Computed values

WC predicts that TiCu₂Al₂ in I4/mmm, no. 139 has a density of states N(E) averaged over approximately E_F ± 0.2 eV of 0.407 states/eV per atom, a spin polarization P close to the Fermi level of 15.57 % and a maximum local spin moment of 0.550 μ_B.
GGA-PBEsol predicts that Ga₂Al₂As₃Sb in Cmm2, no. 35 (remark: without LO-TO splitting) has a highest optical phonon frequency at Γ of 357 1/cm.
HSE06 gives Ag₂HgSiS₃Se in Cm, no. 8 a lattice parameter a of 8.014 Å, a cell parameter along the b axis of 7.917 Å, a c-axis length of 7.098 Å, a calculated density of 5.500 g/cm³, a nearest-neighbor distance averaged over all atoms of 2.317 Å and an angle between the a and c axes of the conventional cell of 123.8 deg.
HSE06 gives LaRu2SiAs in I4mm (at 6 GPa) a lowest zone-centre optic mode frequency (negative when imaginary) of 133.3 1/cm.
r²SCAN gives ScZn₃GaO₆ in R3m, no. 160 an electron band mass of 0.32 m_0.
r²SCAN predicts that carborundum in Imm2, no. 44 (at 16 GPa) has a calculated electronic band gap of 0.37 eV. Experimentally, SiC (4H polytype, P63mc) at ambient pressure has a band gap of 3.26 eV.
HSE12+SOC gives TiGe in P4/mmm, no. 123 a density of states N(E) averaged over approximately E_F ± 0.2 eV of 0.357 states/eV per atom.
optB88-vdW gives tetragonal strontium hafnium oxide in I4/mcm, no. 140 (+1% biaxial strain in the (001) plane) a volume per atom of 13.9 A^3/atom.
r²SCAN gives Cd₄SnS₅ in I4/mmm, no. 139 a volume per atom of 21.1 A^3/atom.
r²SCAN predicts that Ru₂SiGe₃ in P3m1, no. 156 (on the lattice of Sn2SiGe3) (remark: doubtful: a control may not isolate what it is meant to, or may not be quite as described) has a density of states N(E) averaged over approximately E_F ± 0.2 eV of 0.536 states/eV per atom, a Drude ħω_p (rms average over x, y and z) of 2.822 eV, a ħω_p,ab of 3.389 eV, a ħω_p,c of 0.960 eV, a bulk resistivity × MFP, directional mean of 26.16 10⁻¹⁶ Ω m² and a product of resistivity and electron mean free path in the ab plane of 18.64 10⁻¹⁶ Ω m².
r²SCAN predicts that Ag5BiF8 in C2/m has a Voigt–Reuss–Hill shear modulus of 6.01 GPa, a Young's modulus E in the Hill approximation of 17.16 GPa, a Poisson's ratio from the Hill-averaged bulk and shear moduli of 0.428, a polycrystalline longitudinal sound velocity of 2.684 km/s and a polycrystalline transverse sound velocity of 0.954 km/s.
HSE06 predicts that Si₅CGe₄ in R3m, no. 160 has a ΔH_f of 0.26 eV per atom.
revPBE0+SOC predicts that In₂Al₅As₄Bi₃ in R3m, no. 160 has a calculated electronic band gap of 0.45 eV.
GGA-PBEsol predicts that Ti₂ZnN in R3̄m, no. 166 (remark: without LO-TO splitting) has a highest optical phonon frequency at Γ of 626 1/cm.
AM05 predicts that RbHg₂InSe₄ in I222, no. 23 (on the lattice of CsHg2InSe4) has a calculated min. direct gap of 1.662 eV.
HSE12 predicts that LaFe₂Ge₂ in I4/mmm, no. 139 has a volume per atom of 17.0 A^3/atom.
LDA gives rhombohedral bismuth triselenide a calculated min. direct gap of 0.232 eV. Experimentally, Bi2Se3 (R-3m) has a band gap of 0.27 eV (tetradymite, 298 K).
MACE-MPA-0 (machine-learned potential) predicts that LaLiO₂ in R3̄m, no. 166 has a volume per atom of 18.0 A^3/atom.
DD-RSH-CAM gives Li2H4O2BrI in Pmm2 (+0.5% uniaxial strain along [001]) a calculated min. direct gap of 6.459 eV.
r²SCAN gives beta-beryllia (+4.5% biaxial strain in the (110) plane) a static dielectric constant κ of 7.7. In experiments on unstrained BeO (P63mc), the static permittivity is 6.7 (ceramic).
r²SCAN predicts that Ca₃AlN₃ in P4/mmm, no. 123 (remark: without LO-TO splitting) has a highest optical phonon frequency at Γ of 982 1/cm.
RPA@r2SCAN gives PtNiAl₂ in Fm3̄m, no. 225 a ΔH_f of -0.81 eV per atom.
LC-ωPBE predicts that Al4PAs3 in R3m (at 4 GPa) has a calculated electronic band gap of 6.87 eV.
HSE12s predicts that Hf₄RuAlC₂ in P6̄m2, no. 187 has a calculated electronic band gap of 0.00 eV.